DFT-PBE run on Mg6Se5Te [P3m1] finished: C13 = 29.72 GPa, C33 = 65.44 GPa, C44 = 13.54 GPa, ν (Hill average) = 0.343, longitudinal wave speed c_L in a polycrystal = 4.354 km s⁻¹, speed of sound (shear waves, polycrystal) = 2.131 km s⁻¹
DFT (LDA) run on GaAlAsBi [I212121], +2% biaxial strain in the (001) plane finished: ΔE vs. the undeformed cell = 5.443 meV/atom, average of the two in-plane principal stresses (tension taken as positive) = 1.643 GPa
PET-OMat-S (machine-learned potential) run on orthorhombic ZrTiPdSi3 [Amm2, orthorhombic] finished: atomic volume = 16.0 Å3/atom
DFT (LDA) run on cubic scandium(III) nitride, on the lattice of HfN (remark: without LO-TO splitting) finished: ω_max(Γ) = 293 cm^-1; vs experiment: ScN (Fm-3m): highest zone-centre phonon 340.7 cm⁻¹ (film, spectroscopic ellipsometry)
DFT-PBEsol run on trigonal NiGeS2 [P-3m1, trigonal], on the lattice of NiPtS2 finished: average DOS within approximately ±0.2 eV of the Fermi level = 0.596 states/eV per atom, ⟨v_F⟩ = 4.608 10⁵ m/s
PET-MAD-S 1.6 (machine-learned potential) run on SiGe [P3m1] finished: atomic volume = 21.4 Å3/atom
DFT-PBEsol run on hcp thulium, -3% uniaxial strain along [11-20] finished: net magnetic moment μ = 1.10 μB/atom; vs experiment: unstrained Tm (P63/mmc): saturation moment per atom 7.14 μB (low-temperature saturation magnetization)
MACE-MPA-0 (machine-learned potential) run on tetragonal RuAl2 [I4/mmm, tetragonal], -0.5% biaxial strain in the (001) plane finished: ΔE vs. the undeformed cell = 0.703 meV/atom, average of the two in-plane principal stresses (tension taken as positive) = -1.650 GPa
MACE-MPA-0 (machine-learned potential) run on rhombohedral InGa2Sb3 [R3, rhombohedral] finished: softest optical mode frequency at q = 0 (negative if unstable) = 44.14 cm^-1
DFT (r2SCAN) run on alpha-Sn [Fd-3m], +0.75% biaxial strain in the (001) plane (remark: without LO-TO splitting) finished: ω_max(Γ) = 187 cm^-1; vs experiment: Sn (diamond cubic (alpha-Sn), Fd-3m): highest zone-centre phonon 198 cm⁻¹ (film, 300 K, Raman spectroscopy)
SevenNet-0 (machine-learned potential) run on tetragonal RuPt4 [I4/mmm, tetragonal] finished: atomic volume = 15.4 Å3/atom
HSE06@PBE run on monoclinic Cd3S3O10 [P21, monoclinic] finished: calculated smallest valence-to-conduction band gap at the same k-point = 5.022 eV
PBE+U run on orthorhombic EuSr2AlBi3 [Cmce, orthorhombic] finished: atomic volume = 36.8 Å3/atom
DFT-PBEsol run on monoclinic PtNiCu2 [C2/m, monoclinic] finished: atomic volume = 12.1 Å3/atom
DFT-PBEsol run on 4H-zinc(II) sulfide [P63mc, hexagonal], +1.5% biaxial strain in the (0001) plane finished: static relative permittivity = 9.2; vs experiment: unstrained ZnS (sphalerite, F-43m): static permittivity 7.9 (at radio frequency)
DFT (r2SCAN) run on Cu [Fm-3m] finished: average DOS within approximately ±0.2 eV of the Fermi level = 0.286 states/eV per atom, ⟨v_F⟩ = 11.62 10⁵ m/s
DFT (r2SCAN) run on trigonal Al6P5As [P3m1, trigonal], +2% biaxial strain in the (0001) plane finished: calculated smallest valence-to-conduction band gap at the same k-point = 2.578 eV
DFT-PBEsol run on LaYTa2O8 [C2] finished: unit-cell parameter a = 7.050 Å, lattice parameter b = 11.12 Å, lattice parameter c = 5.084 Å, volumetric mass density = 7.757 g/cm³, mean nearest-neighbour (NN) spacing = 1.978 Å, conventional unit-cell parameter β = 129.6 degrees
DFT-PBEsol run on BaGeO3 [P63mc] finished: enthalpy of formation = -2.26 eV per atom
DFT-PBE run on ScInAlN3 [P-3m1] finished: B_0 = 198 GPa
DFT-PBEsol run on LiPb2ReO6 [Fm-3m] (remark: without LO-TO splitting) finished: ω_max(Γ) = 820 cm^-1
DFT (r2SCAN) run on monoclinic Ti4GeSi7 [C2, monoclinic], +1% uniaxial strain along [001] (remark: doubtful: the average over energy may be far from the value at the Fermi level itself, and can even change the other way) finished: average DOS within approximately ±0.4 eV of the Fermi level = 0.336 states/eV per atom
PET-MAD-S 1.6 (machine-learned potential) run on anatase (titanium(IV) oxide), +2.4% uniaxial strain along [001] finished: atomic volume = 11.5 Å3/atom; vs experiment: unstrained TiO2 (I41/amd): volume 11.17 Å³/atom (diffraction)
DFT-PBEsol run on MoSeTe, atomically thin sheet (remark: doubtful) finished: average electron effective mass = 0.65 m_0
DFT-PBE run on orthorhombic NbAlB4 [Pmmm, orthorhombic], +1.2% biaxial strain in the (100) plane finished: average DOS within approximately ±0.2 eV of the Fermi level = 0.227 states/eV per atom, ΔE vs. the undeformed cell = 4.174 meV/atom, average of the two in-plane principal stresses (tension taken as positive) = 6.162 GPa
DFT-PBEsol run on InGa4AlP6 [P3m1], on the lattice of InGa4AlAs6 finished: reciprocal of the direction-averaged inverse hole effective mass = 0.206 m_0
DFT (r2SCAN) run on monoclinic In3GaP2As2 [Cm, monoclinic], +1% uniaxial strain along [010], other dimensions held finished: calculated smallest valence-to-conduction band gap at the same k-point = 0.618 eV
DFT (LDA) run on BaHfZn2 [P4/mmm], +2% uniaxial strain along [110] (remark: doubtful) finished: ⟨v_F⟩ = 3.939 10⁵ m/s
PBE+D4 run on CdI2-type magnesium dibromide [P-3m1, trigonal] finished: G_VRH = 11.02 GPa, E_VRH = 27.80 GPa, C11 = 60.36 GPa, C12 = 16.55 GPa, C13 = 6.33 GPa
MACE-MPA-0 (machine-learned potential) run on trigonal W2NbC3 [P-3m1, trigonal] (remark: without LO-TO splitting) finished: ω_max(Γ) = 522 cm^-1
optB88-vdW run on ZrHf3O8 [P-4m2] finished: calculated bandgap energy = 4.15 eV
DFT-PBE run on orthorhombic PtNiAl2 [Pmn21, orthorhombic] finished: unit-cell parameter a = 4.143 Å, lattice parameter b = 5.218 Å, lattice parameter c = 5.205 Å, volumetric mass density = 9.084 g/cm³, mean nearest-neighbour (NN) spacing = 2.510 Å, minimum first-shell distance around Al = 2.479 Å